PBEsol predicts that SnBaK₄Se₂Te₂ (Pm, No. 6) has a formation energy from the elements of -1.00 eV per atom.
LDA gives Pb₂SrRb₂Se₄ (C2/m, No. 12) a theoretical direct gap Eg,dir of 0.989 eV.
HSE06 predicts that CuPdSr₂N (P4/mmm, No. 123) has a bulk modulus B of 64 GPa.
HSE06 gives Mg₂KBO₃Br₂ (R32, No. 155) a theoretical band gap of 5.73 eV.
SevenNet-0 (machine-learned potential) predicts that AlCuLa (P-62m, No. 189) has a formation energy from the elements of -0.39 eV per atom.
r2SCAN gives GeSiO₄ (Cmmm, No. 65) (biaxial ε∥ = -1%, (001) plane) a theoretical direct gap Eg,dir of 4.121 eV.
SevenNet-l3i5 (machine-learned potential) gives AlLi₂F₆ (P-3m1, No. 164) (remark: without LO-TO splitting) a top zone-centre optical mode of 643 cm^-1.
In the lab, Ni0.5Pt0.5 (alloy, Fm-3m) shows an ordered moment of 0.28 μB (for Ni, magnetic diffuse neutron scattering). LDA predicts that L10 NiPt (P4/mmm) has a DOS near EF (about ±0.4 eV) of 1.681 states/eV per atom, a spin polarization near the Fermi level of -24.43 % and a maximum spin magnetic moment on a single atom of 0.588 Bohr magnetons.
TM gives MnLaGe (P4/nmm, No. 129) a net spin moment of 0.63 Bohr magnetons per atom.
r2SCAN gives CsYS2 (P63/mmc) a ρ_calc of 4.078 g/cm3, an average distance from each atom to its closest neighbor of 2.953 Å, a unit-cell parameter a of 4.087 Å, a lattice parameter c of 16.10 Å and a ⟨dNN⟩ (Cs site, 6-fold coordination) of 3.482 Å.
LDA gives V₃NbTa₂AsP₅ (Cm, No. 8) (remark: doubtful: it includes the strain energy of another functional's geometry) a formation energy from the elements of -0.91 eV per atom.
BEEF-vdW predicts that Sr2CrNbO6 (C2/m) (+3% uniaxial strain along [010], other dimensions held) (remark: not the ground state) has a net spin moment of 0.30 Bohr magnetons per atom.
rev-vdW-DF2 predicts that PtN₂O₂ (R-3m, No. 166) (at a pressure of 2 GPa) has a mean atomic volume of 13.0 Å^3/atom.
PBEsol predicts that pentalithium aluminate (P2/m, No. 10) has a theoretical band gap of 5.04 eV.
HSE06 predicts that ZrSnICl₅ (P1, No. 1) has a θD from elastic constants of 114.5 K.
DD-r²SCANH predicts that Zr₂HfSiC₄ (P3m1, No. 156) (biaxial ε∥ = -1.5%, (11-20) plane) has a theoretical band gap of 1.32 eV.